Computed values

According to DFT (PBEsol), MoSbF6 in R-3 has a formation energy per atom of -2.18 eV/atom.
According to DFT (r2SCAN), monoclinic Sn3Pb3SeS5 in Cm (biaxial ε∥ = +1.5%, (100) plane) has a min. optical phonon freq. at Γ (imag. as negative) of 37.19 cm-1.
According to r2SCAN+D3(BJ), MgCdZn2Te2Se2 in C2 has a ⟨ε∞⟩ of 6.431 and an orientationally averaged refractive index in the long-wavelength limit of 2.536.
According to DFT (PBEsol), monoclinic Ga3In3Sb2As2P2 in Cm has a computed Eg of 0.00 eV.
According to HSEsol, cubic Cu4AuSb in F-43m has a K0 of 130 GPa.
At the r2SCAN+D3(BJ) level, In2SeS in R3m shows a volume of 27.9 A^3/atom.
At the DFT (r2SCAN) level, Mn3AsTe4 in I-42m (remark: not the ground state) shows a magnetic moment per atom of 1.75 Bohr magnetons per atom.
At the PET-OMat-S (machine-learned potential) level, La2CoNi5Cu4 in Cmmm shows a formation energy per atom of -0.21 eV/atom.
At the hybrid DFT (HSE06) level, rhombohedral CaBaS2 in R-3m (biaxial ε∥ = -0.8%, (0001) plane) shows a computed direct band gap of 3.546 eV, a strain energy Es of 1.009 meV atom⁻¹ and an average in-plane normal stress (+ tensile, − compressive) of -0.734 GPa.
At the DFT (LDA) level, Ca2La4Pd3Pt3 in I4/mmm shows a computed Eg of 0.00 eV.
When unstrained HgF2 (Fm-3m) is measured, the volume is 14.17 Å³/atom (diffraction). According to DFT (r2SCAN), HgF2 in Pnma (+1% uniaxial strain along [100]) has a volume of 13.0 A^3/atom.
At the SCAN+rVV10 level, orthorhombic NiYB2 in Amm2 (+2.25% axial strain in the [100] direction) shows a computed Eg of 0.00 eV.
At the r2SCAN+D3(BJ)-ATM level, orthorhombic CaO2 in Pna21 (biaxial ε∥ = -1%, (001) plane) shows a volume of 12.2 A^3/atom.
According to rev-vdW-DF2, monoclinic GaInSe3 in Cc (remark: doubtful: it includes the strain energy of another functional's geometry) has a formation energy per atom of -0.52 eV/atom.
According to SG4, orthorhombic CuK2I in Cmcm has a formation energy per atom of -0.47 eV/atom.
According to DFT (PBEsol), tetragonal Al4Co3Ir in P4/mmm (remark: without LO-TO splitting) has a highest Γ-point phonon frequency of 429 cm-1.